* hexagonal BaFe$_{2}$Al$_{9}$ (P6/mmm, No. 191): r2SCAN largest atom-resolved magnetic moment 1.19 μ_B, magnetization 0.00 T, Fermi-level spin polarization magnitude 0.0 %, energy of the lowest non-ferromagnetic order relative to the ferromagnetic state -29 meV per magnetic atom
* KNb2Se4 (Pmm2): r2SCAN largest atom-resolved magnetic moment 0.29 μ_B, magnetization 0.04 T, Fermi-level spin polarization magnitude 9 %, energy of the lowest non-ferromagnetic order relative to the ferromagnetic state 2 meV per magnetic atom
* GdCo4P4 (P4/mmm): r2SCAN largest atom-resolved magnetic moment 7.14 μ_B, magnetization 0.66 T, Fermi-level spin polarization magnitude 9 %, energy of the lowest non-ferromagnetic order relative to the ferromagnetic state 5 meV per magnetic atom
* tetragonal Y$_{3}$Co$_{4}$Ge$_{2}$Si$_{2}$ (I4/mmm, No. 139): r2SCAN largest atom-resolved magnetic moment 0.88 μ_B, magnetization 0.03 T, Fermi-level spin polarization magnitude 10 %, energy of the lowest non-ferromagnetic order relative to the ferromagnetic state -18.9 meV per magnetic atom
* monoclinic Tb$_{2}$YNi$_{2}$ (C2/m, No. 12): r2SCAN (remark: 4f moments left out) largest atom-resolved magnetic moment 0.07 μ_B, magnetization 0.04 T, Fermi-level spin polarization magnitude 13 %, energy of the lowest non-ferromagnetic order relative to the ferromagnetic state 10 meV per magnetic atom
* tetragonal LaMgSi (P4/nmm, No. 129): r2SCAN largest atom-resolved magnetic moment 0.29 μ_B, magnetization 0.13 T, Fermi-level spin polarization magnitude 2 %, energy of the lowest non-ferromagnetic order relative to the ferromagnetic state 17.7 meV per magnetic atom
* tetragonal YNbSi (P4/nmm, No. 129): r2SCAN largest atom-resolved magnetic moment 0.22 μ_B, magnetization 0.13 T, Fermi-level spin polarization magnitude 31 %, energy of the lowest non-ferromagnetic order relative to the ferromagnetic state 8 meV per magnetic atom
* tetragonal Pd$_{4}$Hg (I4/m, No. 87): r2SCAN (remark: the magnetic order is undecided) largest atom-resolved magnetic moment 0.11 μ_B, magnetization 0.06 T, Fermi-level spin polarization magnitude 54 %, energy of the lowest non-ferromagnetic order relative to the ferromagnetic state 1 meV per magnetic atom
* rhombohedral La$_{3}$Th$_{2}$C$_{3}$ (R$\bar{3}$m, No. 166): r2SCAN+rVV10 (remark: the magnetic order is undecided) largest atom-resolved magnetic moment 0.20 μ_B, magnetization 0.00 T, Fermi-level spin polarization magnitude 0.0 %, energy of the lowest non-ferromagnetic order relative to the ferromagnetic state -1.3 meV per magnetic atom
* TiNb3S6 (P6322): r2SCAN largest atom-resolved magnetic moment 0.77 μ_B, magnetization 0.00 T, Fermi-level spin polarization magnitude 0.0 %, energy of the lowest non-ferromagnetic order relative to the ferromagnetic state -81 meV per magnetic atom
* trigonal Sr$_{2}$MnFeO$_{6}$ (P3m1, No. 156): r2SCAN+U largest atom-resolved magnetic moment 3.64 μ_B, magnetization 0.39 T, energy of the lowest non-ferromagnetic order relative to the ferromagnetic state -40 meV per magnetic atom
* cubic Yb$_{3}$PtN (Pm$\bar{3}$m, No. 221): r2SCAN+rVV10 largest atom-resolved magnetic moment 0.33 μ_B, magnetization 0.11 T, Fermi-level spin polarization magnitude 77 %
* cubic ScCoSb (F$\bar{4}$3m, No. 216): r2SCAN largest atom-resolved magnetic moment 0.92 μ_B, magnetization 0.00 T, Fermi-level spin polarization magnitude 0.0 %, energy of the lowest non-ferromagnetic order relative to the ferromagnetic state -8.9 meV per magnetic atom
* Co2PtCu (P-3m1): r2SCAN (remark: the magnetic order is undecided) largest atom-resolved magnetic moment 2.08 μ_B, magnetization 0.00 T, Fermi-level spin polarization magnitude 0.0 %, energy of the lowest non-ferromagnetic order relative to the ferromagnetic state 0.0 meV per magnetic atom
* cubic Sr$_{2}$NiFeO$_{6}$ (Fm$\bar{3}$m, No. 225): r2SCAN+U largest atom-resolved magnetic moment 3.23 μ_B, magnetization 0.49 T, Fermi-level spin polarization magnitude 21 %, energy of the lowest non-ferromagnetic order relative to the ferromagnetic state 122 meV per magnetic atom; vs experimental value: SrFe0.5Ni0.5O3 (alloy, Pm-3m): saturation moment per atom 0.36 μB (5 K, SQUID magnetometry)
* tetragonal Ca$_{2}$CuNiN$_{2}$ (P4$_{2}$/mnm, No. 136): r2SCAN largest atom-resolved magnetic moment 0.64 μ_B, magnetization 0.13 T, Fermi-level spin polarization magnitude 100 %, energy of the lowest non-ferromagnetic order relative to the ferromagnetic state 9 meV per magnetic atom